Simulation summary

Formula, Symmetry, Case, measured, Functional, Remark, Calculated smallest direct gap [eV]
rhombohedral perovskite potassium niobate, -, -, -, DFT-r2SCAN, -, 3.688
SrAl2ZrO6, P4/mmm, -, -, DFT-PBE, -, 2.306
AgLiS, Cmcm, -1% (010) biaxial strain, -, PBE+D3(BJ), -, 1.688
MgCd3S2Se2, P3m1, -, -, DFT-r2SCAN, -, 1.535
HfW2S3Se3, -, "free-standing 2D crystal, +1.5% in-plane biaxial strain", -, DFT-r2SCAN, -, 0.611
SnSi6Ge7, R3, "(0001) biaxial strain, ε∥ = +1.6%, ε⊥ = 0", -, PBE0@PBE, -, 2.184
Li2ZnSnS4, I-4, -, "Li2ZnSnS4 (Pc): band gap = 2.87 eV (powder, diffuse reflectance)", WC, -, 2.025
VFeSb, F-43m, on the lattice of NbFeSb, -, DFT-r2SCAN, -, 1.110
GaP, -, "sheet, on the lattice of GaAs", -, DFT-HSE06, -, 1.919
Zn2SnGeO6, R3, -, -, PBE0, -, 3.932
ordered Sn0.25Ge0.75Se, Pm, -, -, GW (G0W0 from PBE), -, 1.128
YSc6GaN8, Pmm2, -, -, DFT-HSE06, -, 1.261
Zn5S3Se2, R3m, "+2% uniaxial strain along [1-100], other dimensions held", -, DFT-PBE, -, 1.237
lithium indium oxide, I41/amd, -1.2% (001) biaxial strain, -, HSE06@PBE, -, 3.741
anatase hafnium oxide, -, -, "HfO2 (monoclinic, P21/c): smallest direct gap = 5.61 eV (powder, 300 K, diffuse reflectance)", DFT-r2SCAN, -, 5.301
BaSrZr2O6, Amm2, -3% (100) biaxial strain, -, HSE06@PBE, -, 5.346
beta-silicon nitride, -, -, "Si3N4 (c (cubic), Fd-3m): band gap = 4.8 eV", GLLB-SC, -, 7.477
Hf2TiO6, P-3m1, at the lattice parameters of Hf2ZrO6, -, GW (G0W0 from PBE), -, 3.319
rhombohedral germanium selenide, -, -1% (0001) biaxial strain, "unstrained GeSe (orthorhombic layered, Pnma): smallest direct gap = 1.21 eV (300 K, photoreflectance)", GW (G0W0 from PBE), "doubtful: the step to a band edge, which was taken from another method's bands, may not hold here", 0.193
ScGe2SbS5, -, "free-standing 2D crystal, -2% in-plane biaxial strain", -, DFT-PBE, -, 0.916
cesium tellurium chloride, Fm-3m, at the lattice parameters of Rb2TeCl6, -, DFT-r2SCAN, -, 2.992
ordered Mg0.5Zn0.5O, P4mm, -, "Mg0.5Zn0.5O (alloy, P63mc): band gap = 4.5 eV (film)", HSE06@PBE, -, 4.607
PbGeO2, P4mm, -, -, PBE0@PBE, -, 3.291
SnTeO4, Cmmm, P = 5 GPa, -, DFT-r2SCAN, -, 2.134